DFT results

## wurtzite zinc(II) selenide, zirconium at the zinc position (Zr_Zn), on 1 of 24 sublattice sites
DFT-PBEsol results
remark: doubtful: the moment doesn't fit the electron count, so bands are partly filled on this k-mesh
calculated widest gap near the Fermi level: 1.357 eV
calculated gap between filled and empty levels: 0.000 eV
measured: undoped ZnSe (wurtzite, P63mc): band gap 2.8 eV (0 K, direct)

## YAlGeO5 (Pbam), Mg substituting for Al, 1 in 4
DFT-PBEsol results
calculated widest gap near the Fermi level: 3.841 eV
calculated gap between filled and empty levels: 0.000 eV

## InNbO4 (P2/c)
r2SCAN50 results
calculated widest gap near the Fermi level: 8.304 eV
calculated gap between filled and empty levels: 8.304 eV

## half-Heusler TiPtGe (F-43m, #216)
WC results
calculated widest gap near the Fermi level: 0.882 eV
calculated gap between filled and empty levels: 0.882 eV

## SiS2 (P21/c)
r2SCAN0 results
calculated widest gap near the Fermi level: 5.008 eV
calculated gap between filled and empty levels: 5.008 eV

## trirutile-type magnesium tantalate, cobalt at the magnesium position (Co_Mg), on 1 of 4 sublattice sites
PBEsol0 results
calculated widest gap near the Fermi level: 4.565 eV
calculated gap between filled and empty levels: 4.565 eV
net spin moment of the cell: 3 μB
largest spin moment on one atom: 2.690 μB
measured: undoped MgTa2O6 (P42/mnm): band gap 4.28 eV (absorption edge in optical transmission)

## hexagonal Hg₃AsS₄Br (P6₃mc, #186), gold at the mercury position (Au_Hg), on 1 of 12 sublattice sites
SOGGA results
calculated widest gap near the Fermi level: 1.146 eV
calculated gap between filled and empty levels: 0.000 eV
measured: Hg3AsS4Br (P63mc): optical gap 2.43 eV (taken as an indirect gap, at room temperature, from a Tauc plot of absorption, on a single crystal)

## tetragonal MgGa₂GeN₄ (I-42m, #121), sulfur at the nitrogen position (S_N), 25% S doping
TPSS results
remark: doubtful: the cells may differ in a second way, such as a distortion that only some of them made, so their differences needn't come from the stated change
calculated widest gap near the Fermi level: 0.803 eV

## TlSe-type KInS₂, neutral hydrogen interstitial (Hᵢ), periodic cell with 32 atoms
DFT-r2SCAN results
calculated widest gap near the Fermi level: 2.361 eV
calculated gap between filled and empty levels: 0.000 eV

## orthorhombic VNbO₄ (Pmma, #51), cobalt at the vanadium position (Co_V), on 1 of 4 sublattice sites
HISS results
remark: doubtful
calculated widest gap near the Fermi level: 2.770 eV

## trigonal In₂Al₂AsSb₃ (P3m1, #156)
PBEsol0 results
calculated widest gap near the Fermi level: 0.925 eV
calculated gap between filled and empty levels: 0.925 eV

## tetragonal PtSe (P4₂/m, #84), neutral neon interstitial (Neᵢ), periodic cell with 32 atoms
DFT-HSE06 results
calculated widest gap near the Fermi level: 0.833 eV
calculated gap between filled and empty levels: 0.833 eV

## monoclinic In₂GaBP₄ (Pm, #6), germanium at the phosphorus position (Ge_P) (site 4 of 4), on 1 of 16 sublattice sites
DFT-r2SCAN results
calculated widest gap near the Fermi level: 0.572 eV
calculated gap between filled and empty levels: 0.000 eV

## monoclinic CsNaHgTe₂ (C2/m, #12)
BLYP results
calculated widest gap near the Fermi level: 1.665 eV
calculated gap between filled and empty levels: 1.665 eV

## M-type lutetium tantalate (C2/c, #15), lead at the lutetium position (Pb_Lu), on 1 of 4 sublattice sites
MVS results
calculated widest gap near the Fermi level: 2.610 eV
calculated gap between filled and empty levels: 0.000 eV

## RbGaSbH (P3m1), neutral Rb interstitial, 36-atom cell
MS0 results
calculated widest gap near the Fermi level: 0.798 eV
calculated gap between filled and empty levels: 0.000 eV

## tetragonal AgGa₂AsSe₂ (I-4m2, #119), zinc at the gallium position (Zn_Ga), on 1 of 10 sublattice sites
r2SCAN+D3(BJ) results
calculated widest gap near the Fermi level: 0.502 eV
calculated gap between filled and empty levels: 0.000 eV

## zinc-blende Si₀.₅Ge₀.₅
LDA (VWN) results
calculated widest gap near the Fermi level: 0.477 eV
calculated gap between filled and empty levels: 0.477 eV
measured: Si0.5Ge0.5 (alloy, amorphous): optical gap 1.45 eV (film, hydrogenated a-Si,Ge:H, about 50 at.% Ge, glow discharge, Tauc plot)

## Se36S17I (C2)
PBEsol+D3(BJ) results
remark: doubtful: the moment doesn't fit the electron count, so bands are partly filled on this k-mesh
calculated widest gap near the Fermi level: 0.670 eV
calculated gap between filled and empty levels: 0.000 eV

## monoclinic Y₂I₂Cl (C2/m, #12), ytterbium at the yttrium position (Yb_Y) (next to 1 Cl), on 1 of 12 sublattice sites
r2SCAN+D3(BJ) results
calculated widest gap near the Fermi level: 0.621 eV
calculated gap between filled and empty levels: 0.000 eV

## wolframite-type InVO4 (P2/c), H substituting for O (4-fold site), 1 in 32
DFT-PBEsol results
remark: doubtful
calculated widest gap near the Fermi level: 1.880 eV

## cubic lead diselenide (Pa-3, #205)
DFT-r2SCAN results
calculated widest gap near the Fermi level: 0.630 eV
calculated gap between filled and empty levels: 0.630 eV

## trigonal RbKPb₂As₂ (P3m1, #156), cesium at the rubidium position (Cs_Rb), on 1 of 4 sublattice sites
HLE17 results
calculated widest gap near the Fermi level: 0.649 eV
calculated gap between filled and empty levels: 0.649 eV

## tetragonal InAl₂BN₄ (P-42m, #111), neutral lithium interstitial (Liᵢ), periodic cell with 64 atoms
r2SCAN+D4 results
calculated widest gap near the Fermi level: 2.278 eV
calculated gap between filled and empty levels: 0.000 eV

## monoclinic HgZn₂Te₃ (Cm, #8)
DFT-HSE06 results
calculated widest gap near the Fermi level: 1.302 eV
calculated gap between filled and empty levels: 1.302 eV

## Hf2TiGeO8 (P2), neutral Hf vacancy (site 2 of 2), 36-atom cell
evGW0@r2SCAN results
calculated widest gap near the Fermi level: 2.532 eV
calculated gap between filled and empty levels: 2.532 eV

## PbC4O4 (I41/amd), neutral C vacancy (2-fold site), 36-atom cell
DFT-PBEsol results
calculated widest gap near the Fermi level: 1.141 eV
calculated gap between filled and empty levels: 1.141 eV

## In3Ga4AlSb8 (Pm)
HISS+SOC results
calculated widest gap near the Fermi level: 0.457 eV
calculated gap between filled and empty levels: 0.457 eV

## monoclinic CsKO (C2/m, #12), neutral interstitial potassium (Kᵢ), periodic cell with 36 atoms
DFT (LDA) results
remark: doubtful
calculated widest gap near the Fermi level: 0.589 eV

## monoclinic LiTl₂SbCl₆ (C2/m, #12), titanium at the antimony position (Ti_Sb), on 1 of 4 sublattice sites
RS-DDH results
calculated widest gap near the Fermi level: 3.790 eV
calculated gap between filled and empty levels: 3.790 eV
net spin moment of the cell: 1 μB
largest spin moment on one atom: 0.895 μB

## CsMg3CdAs3 (Pmm2), neutral F interstitial, 32-atom cell
rev-vdW-DF2 results
calculated widest gap near the Fermi level: 1.082 eV
calculated gap between filled and empty levels: 0.000 eV

## monoclinic mercury(II) cyanamide (P2₁/c, #14)
AK13 results
calculated widest gap near the Fermi level: 2.592 eV
calculated gap between filled and empty levels: 2.592 eV